Simulation summary

HSE run on trigonal MgMn₇S₄Se₄ (space group P3m1), constrained to the MgZn₇S₄Se₄ lattice finished: calculated band gap = 1.45 eV
evGW@r2SCAN run on Ge4Sn2S3Te3 (space group P3m1) finished: calculated smallest valence-to-conduction band gap at the same k-point = 0.694 eV
r²SCAN run on monoclinic CuHgF₅ (space group C2/m) (remark: doubtful: it includes the strain energy of another functional's geometry) finished: formation energy from the elements = -1.59 eV per atom
r²SCAN run on monoclinic Co₃PtCu₄ (space group P2/m) finished: density of states within about 0.2 eV of the Fermi energy = 0.611 states/eV per atom, spin polarisation near the Fermi level = -54.62 %, highest spin moment of any atom = 1.969 μB
PET-OMAD-S (machine-learned potential) run on orthorhombic PbZn₃Se₃Te (space group Pmm2) (remark: without LO-TO splitting) finished: ω_max(Γ) = 213 1/cm
optB88-vdW run on AuSn4InSb4 (space group P2), at 6 GPa finished: density of states within about 0.2 eV of the Fermi energy = 0.474 states/eV per atom
PET-OMat-S (machine-learned potential) run on hexagonal ZrNi₇ (space group P6̄m2) finished: incompressibility = 182 GPa
rVV10 run on C30H20OTe (space group P-1) finished: formation energy from the elements = -0.06 eV per atom
HSE run on orthorhombic TiVCr₂N₄ (space group Pmmm), at a pressure of 6 GPa (remark: doubtful) finished: calculated band gap = 0.00 eV
GGA-PBEsol run on orthorhombic Pb₂MgSbBi (space group Cmc2₁) finished: lowest zone-center optical phonon frequency (negative if imaginary) = 22.39 1/cm
rVV10 run on trigonal VSn₃SSe₇ (space group P3m1) finished: net magnetic moment μ = 0.10 μB per atom
HSE run on tetragonal TiTaNiGa₅ (space group P4/mmm) finished: calculated band gap = 0.00 eV
SevenNet-0 (machine-learned potential) run on rhombohedral Y₂Hf₂Ir₃ (space group R3̄m) (remark: doubtful: it relaxed to a cell whose proportions differ from the given one's by over 8%) finished: lowest zone-center optical phonon frequency (negative if imaginary) = 58.01 1/cm
GGA-PBEsol run on LaHgSbS (space group R-3m), -3.6% biaxial strain in the (0001) plane, other dimensions held (remark: doubtful: the gap is so narrow that the bands may be crossed or inverted) finished: calculated smallest valence-to-conduction band gap at the same k-point = 0.105 eV
B1WC run on rhombohedral Na₃Ag₃As₂ (space group R3̄m), ε_[11̄00] = +3.6%, uniaxial finished: calculated band gap = 1.04 eV
GGA-PBEsol run on rhombohedral Ti₄Co₈Sn₃Si (space group R3̄m) finished: mass density = 8.339 g/cc, average nearest-neighbor distance ⟨dNN⟩ = 2.485 Å, lattice parameter along the a axis = 4.186 Å, lattice constant c = 41.22 Å, average Ti-site bond length (14 nearest neighbors) = 2.738 Å
LDA run on Al2B3N3As2 (space group R3m) finished: density of states within about 0.2 eV of the Fermi energy = 0.125 states/eV per atom
GGA-PBEsol run on Y6Ru4ZnCd (space group P4/mmm), at 3 GPa finished: density of states within about 0.4 eV of the Fermi energy = 0.607 states/eV per atom
rVV10 run on monoclinic C₅H₅FBrN (space group P2₁/m) finished: formation energy from the elements = -0.33 eV per atom
EAM (force field) run on orthorhombic Ti₃Co₂Cu₂Al (space group Pmm2) (remark: without LO-TO splitting) finished: ω_max(Γ) = 299 1/cm
SCAN+rVV10 run on orthorhombic PdCoNi₄ (space group Pmmm) finished: calculated band gap = 0.00 eV
rSCAN run on L12 TiAl₃ (space group Pm3̄m), +1.5% biaxial strain parallel to (001), zero out-of-plane strain finished: density of states within about 0.2 eV of the Fermi energy = 0.567 states/eV per atom, ⟨vF⟩ = 5.307 10⁵ m/s, strain energy per atom = 5.417 meV per atom, half-trace of the in-plane stress tensor (compression negative) = 3.883 GPa
r²SCAN run on tetragonal Pt₆ZnSb (space group P4/mmm), +1.2% equibiaxial strain in (001) finished: density of states within about 0.2 eV of the Fermi energy = 0.533 states/eV per atom, strain energy per atom = 3.383 meV per atom, half-trace of the in-plane stress tensor (compression negative) = 2.752 GPa
GGA-PBEsol run on orthorhombic BaYLiSSe₂ (space group Cmcm), constrained to the BaScLiSSe₂ lattice finished: orientationally averaged effective hole mass (harmonic average) = 0.440 m_e
GLLB-SC run on urea (CH₄N₂O), at a pressure of 1 GPa finished: calculated band gap = 8.71 eV [experimental value: CH4N2O (P-421m) at ambient pressure: optical gap = 6.18 eV (optical data)]
HSE06+D3 run on tetragonal HgF (space group I4/mmm) finished: calculated smallest valence-to-conduction band gap at the same k-point = 3.671 eV
PBEsol+D3(BJ) run on hexagonal LiO (space group P6₃/mmc), from an initial WZ structure finished: density of states within about 0.2 eV of the Fermi energy = 1.157 states/eV per atom
HISS run on orthorhombic Ru₂Ni₃Al₃Si₂ (space group Amm2), +1% equibiaxial strain in (001) finished: atomic volume = 11.9 Å³ per atom
HSE06+D3 run on triclinic C₁₀H₁₅N₃O₈ (space group P1) finished: lattice parameter along the a axis = 5.272 Å, b-axis length = 7.640 Å, lattice constant c = 8.374 Å, mass density = 1.652 g/cc, average nearest-neighbor distance ⟨dNN⟩ = 1.103 Å, distance from nitrogen to the closest atom in its first coordination shell = 1.026 Å
rev-vdW-DF2 run on monoclinic Te₃Se₄ (space group C2/m), at a pressure of 3 GPa finished: atomic volume = 27.0 Å³ per atom
TM run on ZrNb4Co (space group P4/mmm) (remark: doubtful: it includes the strain energy of another functional's geometry) finished: formation energy from the elements = 0.08 eV per atom
rVV10 run on monoclinic C₆H₈As₂O₄ (space group P2₁/c) finished: atomic volume = 11.0 Å³ per atom